Simulation summary

[r2SCANh] hexagonal diamond silicon: calculated VBM–CBM gap = 1.0 eV [measured: band gap = 1.2 eV (4-layer polytype, optical transmission)]
[DFT-PBEsol] monoclinic Mn₂Ni₃Co [P2/m], at the lattice parameters of CoNi₃Al₂ (remark: without LO-TO splitting): maximum zone-center phonon frequency (no LO-TO splitting) = 292 cm^-1
[optB88-vdW] MgScV2N [P4/mmm]: ΔE_f = -0.6 eV/atom
[SOGGA] orthorhombic GaRuZn [Pmmm], at the lattice parameters of MgRuGa: lowest zone-center optical phonon frequency (negative if imaginary) = 101.6 cm^-1
[PET-OMat-S+D3(BJ) (machine-learned potential)] tetragonal TlHg₂AgTe₄ [I-42m]: cell volume per atom = 35 Å³/atom
[hybrid DFT (HSE06)] rhombohedral CaSrNCl [R-3m]: calculated VBM–CBM gap = 3.2 eV
[DFT (r2SCAN)] monoclinic CuZn₂CoMg₂ [C2/m]: density of states within about 0.4 eV of the Fermi energy = 0.435 states/eV per atom, highest zone-center phonon frequency of the computed cell = 313.7 cm^-1, enthalpy of mixing ΔH_mix from the R-3m end members Mg₂CoZn₃ and Mg₂CoCu₃ = -28.82 meV per atom
[hybrid DFT (HSE06)] monoclinic ZnHgBe₂Te₄ [Cm]: calculated VBM–CBM gap = 1.8 eV
[hybrid DFT (HSE06)] monoclinic Sn₂Au [C2/m]: calculated VBM–CBM gap = 0.0 eV [measured: Sn2Au (Pbca): band gap = 0 eV (a metal, no gap)]
[DFT (r2SCAN)] orthorhombic Nb₄WTa [Cmmm]: Debye temperature from elastic wave velocities = 237.4 K
[PET-OMAD-S (machine-learned potential)] rhombohedral Pb₃HgSe₃Te [R3m], P = 6 GPa: cell volume per atom = 24 Å³/atom
[DFT (r2SCAN)] trigonal Ni₂Pt₃Ru [P3m1], at the lattice parameters of RuCo₃Ni₂ (remark: without LO-TO splitting): maximum zone-center phonon frequency (no LO-TO splitting) = 376 cm^-1
[r2SCAN+SOC] tetragonal AlInMgTe₄ [I-4]: reciprocal of the direction-averaged inverse hole effective mass = 0.311 m0
[PET-OMat-S (machine-learned potential)] HfGaAl2 [P4/mmm]: bulk modulus B = 96 GPa
[DFT-PBEsol] hcp osmium: cell volume per atom = 14 Å³/atom [measured: volume = 13.98 Å³/atom (diffraction)]
[hybrid DFT (HSE06)] orthorhombic InAlCdO₄ [Imma]: ΔE_f = -2.0 eV/atom
[DFT (r2SCAN)] rhombohedral NiAlF₆ [R-3]: lowest zone-center optical phonon frequency (negative if imaginary) = 149.4 cm^-1
[r2SCAN+D3(BJ)] rhombohedral zinc silicon nitride [R3m]: calculated VBM–CBM gap = 1.2 eV
[HSE06+D3] trigonal Bi₂STeCl₂ [P3m1], -1% uniaxial deformation along [0001]: lowest zone-center optical phonon frequency (negative if imaginary) = 16.12 cm^-1
[SevenNet-0 (machine-learned potential)] NbW4 [I4/mmm] (remark: without LO-TO splitting): maximum zone-center phonon frequency (no LO-TO splitting) = 177 cm^-1
[DFT (LDA)] monoclinic Ti₃ZrHf₂N₆ [C2/m]: density of states within about 0.4 eV of the Fermi energy = 0.393 states/eV per atom
[hybrid DFT (HSE06)] hexagonal Zn₃Zr [P6₃/mmc] (remark: doubtful: it includes the strain energy of another functional's geometry): ΔE_f = -0.3 eV/atom
[hybrid DFT (HSE06)] tetragonal ZnLa₂BaSe₅ [I4/mcm]: cell volume per atom = 27 Å³/atom
[hybrid DFT (HSE06)] Lu4S4TeSe [C2/m], on the lattice of Y4S4TeSe (remark: without LO-TO splitting): maximum zone-center phonon frequency (no LO-TO splitting) = 307 cm^-1
[DFT (r2SCAN)] tetragonal TaTi₃CN₃ [P4/mmm]: ΔE_f = -1.6 eV/atom
[DFT-PBEsol] La4Mg3Ga [R-3m]: ΔE_f = -0.2 eV/atom
[DFT-PBEsol] tetragonal IrSrSi [P4/nmm]: cell volume per atom = 23 Å³/atom
[DFT (r2SCAN)] TlSbTeO6 [P312], +2% biaxial strain in the (0001) plane: ε_zz (z normal to the (0001) plane) = -2.080 %
[SevenNet-l3i5 (machine-learned potential)] tetragonal InGe₂Sb [I-42d]: C44 = 7.23 GPa, Poisson's ratio (Voigt–Reuss–Hill average) = 0.412, H_V (empirical estimate) = 1.311 GPa, longitudinal wave velocity of the polycrystalline aggregate = 3.284 km/s, polycrystalline transverse sound velocity = 1.271 km/s, Debye temperature from elastic wave velocities = 138.9 K
[DFT (r2SCAN)] Heusler InCo₂Fe [Fm-3m]: lowest zone-center optical phonon frequency (negative if imaginary) = 184.9 cm^-1
[PET-OMat-S+D3(BJ) (machine-learned potential)] 1T-hafnium diselenide [P-3m1], +1% uniaxial deformation along [0001]: average κ_L at 300 K = 6.638 W/mK, in-plane (⊥ c) lattice thermal conductivity at 300 K = 9.056 W/mK, c-axis lattice thermal conductivity at 300 K = 1.802 W/mK, mean phonon thermal conductivity κ_ph at 300 K, excluding phonon-isotope scattering = 6.713 W/mK
[SevenNet-l3i5 (machine-learned potential)] tetragonal NbTi₃CN₃ [P4/mmm]: Voigt–Reuss–Hill shear modulus = 142.2 GPa, E_VRH = 364.7 GPa, C11 = 532.1 GPa, C12 = 170.9 GPa, C13 = 147.2 GPa, C33 = 519.8 GPa